## AuLaBaS₂Se (Cmcm, No. 63)
PBEsol results
static dielectric constant: 17

## Pb₃SnF₄Br₄ (Cm, No. 8)
rVV10 results
mean distance from Sn to its 3 nearest neighbours: 2.300 Å
mean distance from Pb to its 3 nearest neighbours: 2.462 Å

## Zr2TaMo3 (P2/m)
r²SCAN results
resistivity at 300 K: 25 μΩ cm

## Bi₂Au₃Na₂Cs (R3̄m, No. 166)
HSE06 results
volume: 31 Å³ per atom

## Ag3InGa2O6 (C2/m)
PBEsol+D3(BJ) results
mean electron effective mass: 0.30 electron masses

## PbSnGe₂Te₆ (P312, No. 149), (0001) biaxial strain, ε = -0.5%
mBEEF results
density of states within about 0.2 eV of the Fermi level: 0.286 states/eV per atom

## MAX-phase InZr₂N, (112̄0) biaxial strain, ε = +2%
HSE06 results
remark: without LO-TO splitting
highest zone-center phonon frequency: 529 cm⁻¹

## ZrSe₂I₂ (C2/m, No. 12), (001) biaxial strain, ε = +1%
r2SCAN+D3(BJ) results
remark: without LO-TO splitting
highest zone-center phonon frequency: 320 cm⁻¹

## ZnSrF₅ (C2/c, No. 15)
r²SCAN results
computed band gap: 0.0 eV

## In₂CdPd₉ (P3̄m1, No. 164)
SevenNet-0 (machine-learned potential) results
lowest optical phonon at the zone centre (negative if imaginary): 57.29 cm⁻¹

## cubic zinc dioxide
MS2 results
remark: doubtful: it includes the strain energy of another functional's geometry
formation energy: -0.8 eV per atom
observed: formation enthalpy -300 kJ/mol

## Ca₂N₂F (C2/c, No. 15), (001) biaxial strain, ε = +1%
PET-OMat-S (machine-learned potential) results
remark: without LO-TO splitting
highest zone-center phonon frequency: 1205 cm⁻¹

## VAl₃O₄Cl₄ (Fmm2, No. 42)
HSE06+D3(BJ) results
bulk modulus: 54 GPa

## LaCaNaCl₆ (P3, No. 143)
r²SCAN results
remark: without LO-TO splitting
highest zone-center phonon frequency: 241 cm⁻¹

## In₂ScS₄Br (C2/m, No. 12)
r²SCAN results
hole mass (harmonic mean over directions): 0.611 m_e

## HgCd₃STe₃ (Pm, No. 6), under 6 GPa pressure
PET-OMat-S (machine-learned potential) results
volume: 30 Å³ per atom

## FrCs3Cl4 (Cmmm)
PET-MAD-S 1.6 (machine-learned potential) results
remark: without LO-TO splitting
highest zone-center phonon frequency: 120 cm⁻¹

## chalcopyrite TlAgSe₂
r²SCAN results
formation energy: -0.3 eV per atom

## CoSrF₆ (R3̄m, No. 166), +1.5% axial strain in the [11̄00] direction
PET-OMat-S (machine-learned potential) results
volume: 13 Å³ per atom

## Ge₂SnTe₂S₂ (Cm, No. 8)
r²SCAN results
volume: 27 Å³ per atom

## Li3BN2 (P42/mnm), at 10 GPa
HSE06 results
lowest optical phonon at the zone centre (negative if imaginary): 128.5 cm⁻¹

## CdCu₂SiTe₃Se (Cm, No. 8)
HSE06 results
computed smallest direct gap: 1.222 eV
hole mass (harmonic mean over directions): 0.236 m_e

## CaBiBS4 (C2/m)
r²SCAN results
remark: doubtful
hole mass (harmonic mean over directions): 0.657 m_e

## platinum monoboride (PtB) (Pnma, No. 62)
PBEsol results
resistivity at 300 K: 23 μΩ cm

## rhombohedral Bi (R-3m), -1.6% biaxial strain in the (11-20) plane
HSE12 results
volume: 35 Å³ per atom
observed: unstrained Bi (R-3m): volume 35.07 Å³/atom (78 K, diffraction)

## InSc₂Al (P4/mmm, No. 123)
PET-OMat-S (machine-learned potential) results
elastic constant C44: 64.60 GPa
Poisson's ratio (Hill average): 0.299
longitudinal speed of sound in a polycrystal: 4.891 km/s
transverse speed of sound in a polycrystal: 2.620 km/s
elastic Debye temperature: 315.5 K

## PtSrBa (I4mm, No. 107)
HISS results
remark: doubtful
mean Fermi velocity: 3.681 10⁵ m/s

## GaBP2 (P-4m2)
PBEsol results
shear modulus (Hill average): 83.90 GPa
Young's modulus (Hill average): 203.2 GPa
elastic constant C11: 234.4 GPa
elastic constant C12: 34.48 GPa
elastic constant C13: 72.49 GPa

## Al₅RhCa (P4/mmm, No. 123)
PBEsol results
lowest optical phonon at the zone centre (negative if imaginary): 143.0 cm⁻¹
resistivity from phonons at 300 K (in the basal plane): 12.86 μΩ cm
resistivity from phonons at 300 K (along c): 20.86 μΩ cm
electron-phonon coupling constant λ: 0.317
electrons' mean free path at 300 K: 11.24 nm

## K₄H₂ClBr (P2/m, No. 10), under 6 GPa pressure
LDA results
computed smallest direct gap: 3.850 eV

## MgLa2HfO6 (R-3), on the lattice of MgLa2GeO6
LDA+U results
lowest optical phonon at the zone centre (negative if imaginary): -84.28 cm⁻¹
mean electronic relative permittivity: 4.940
long-wavelength refractive index (mean over directions): 2.223
birefringence (extraordinary less ordinary index): -0.095

## Ga₂In₂N₃As (Pmm2, No. 25)
HSE06 results
bulk modulus: 127 GPa